{"compound": "C₃Cr₂U₂", "space_group": "C2/m, no. 12", "method": "r2SCAN meta-GGA", "hyperbolic window width ΔE [eV]": 0.00, "chroma in the L*a*b* color space": 5, "color coordinate L*": 79, "CIELAB red–green component": -1, "b* value": 4, "lowest plasma energy E_p over electric-field directions [eV]": 1.34}
{"compound": "CoH₂Pd", "space_group": "C2/m, no. 12", "method": "r2SCAN meta-GGA", "computed VBM–CBM gap [eV]": 0.00}
{"compound": "AlAs₄GeIn₃Si", "space_group": "Cm, no. 8", "method": "r²SCAN+rVV10", "formation enthalpy [eV atom⁻¹]": -0.29}
{"compound": "La₂O₇Sn₂ (111) surface", "space_group": "Fd3̄m, no. 227", "method": "r2SCAN meta-GGA", "surface energy γ [J/m2]": 1.35}
{"compound": "C₃Nb₂Ti (011̄2) surface", "space_group": "P3̄m1, no. 164", "method": "r2SCAN meta-GGA", "E_vac − E_F [eV]": 3.65}
{"compound": "Lu₄O₁₂Zr₃", "space_group": "P1̄, no. 2", "method": "r2SCAN meta-GGA", "V/N [A^3/atom]": 12.8}
{"compound": "CsMg6Al5Te14", "space_group": "P1", "system": "start: r²SCAN", "method": "G₀W₀@r²SCAN", "minimum direct G0W0 band gap (r2SCAN starting point) [eV]": 3.72, "direct QP gap minus fundamental QP gap (G_0W_0 from r2SCAN) [eV]": 0.03}
{"compound": "CuMgZn", "space_group": "Imma, no. 74", "method": "r2SCAN meta-GGA", "net spin moment [μ_B/atom]": 0.00}
{"compound": "AlGeMg", "space_group": "P4/nmm, no. 129", "method": "r2SCAN meta-GGA", "mass density [g/cc]": 3.74, "ΔE vs. competing phases [meV/atom]": 139, "atomisation energy per atom [eV atom⁻¹]": 3.12, "density of states at the Fermi level [per eV per atom]": 0.32}
{"compound": "Al₅B₃Mo₃Ru", "space_group": "Cmcm, no. 63", "method": "r2SCAN meta-GGA", "net spin moment [μ_B/atom]": 0.00}
{"compound": "O₄RhV", "space_group": "P2₁, no. 4", "method": "r²SCANh", "formation enthalpy [eV atom⁻¹]": -1.87}
{"compound": "As₂Nb₃Te₂", "space_group": "P3̄m1, no. 164", "method": "anisotropic Eliashberg theory in PBEsol", "T_c (aniso. Eliashberg) [K]": 3.4}
{"compound": "Cu₃IK₂S₂", "space_group": "R3̄m, no. 166", "method": "r²SCAN+rVV10", "computed smallest valence-to-conduction band separation at the same k-point [eV]": 1.67}
{"compound": "S₂Th", "space_group": "P3̄m1, no. 164", "method": "HSE06+D3", "computed smallest valence-to-conduction band separation at the same k-point [eV]": 3.73, "computed fundamental gap including spin–orbit effects [eV]": 3.58, "mass density [g/cc]": 5.84, "ΔE vs. competing phases [meV/atom]": 281, "experimental value": "S2Th (Pnma): density 7.3 g/cm³ (pycnometry)"}
{"compound": "B₆CuSi", "space_group": "Cmce, no. 64", "method": "MPB, on r²SCAN with the gap of HSE06", "smallest centre-to-centre separation of a waveguide pair at λ = 1310 nm [nm]": 920}
{"compound": "AsIrS", "space_group": "Pca2₁, no. 29", "method": "r²SCAN+rVV10", "formation enthalpy [eV atom⁻¹]": -0.72}
{"compound": "rock-salt CaTe", "method": "r2SCAN meta-GGA", "V/N [A^3/atom]": 32.5, "experimental value": "volume 31.93 Å³/atom (diffraction)"}
{"compound": "CoNi₄Ta₂", "space_group": "C2/m, no. 12", "method": "r2SCAN meta-GGA", "formation enthalpy [eV atom⁻¹]": -0.26}
{"compound": "O₆SbScTi", "space_group": "P312, no. 149", "method": "r2SCAN meta-GGA", "computed VBM–CBM gap [eV]": 3.14}
{"compound": "AlCu₅Zn₄", "space_group": "R3̄m, no. 166", "method": "r2SCAN meta-GGA", "net spin moment [μ_B/atom]": 0.00}
{"compound": "RbMoSbO6", "space_group": "P41", "method": "r2SCAN meta-GGA", "B_0 [GPa]": 98}
{"compound": "GaLaLi₂Y₂", "space_group": "P4/mmm, no. 123", "method": "r2SCAN meta-GGA", "V/N [A^3/atom]": 25.9}
{"compound": "Sm8Si4O14Te5Se", "space_group": "I41/amd", "method": "r²SCANh", "V/N [A^3/atom]": 17.3}
{"compound": "TiH2", "space_group": "R-3m", "system": "spin-orbit: if heavy", "method": "anisotropic Eliashberg theory in r²SCAN", "T_c (anisotropic Eliashberg, r2SCAN, any SOC correction included) [K]": 0.6}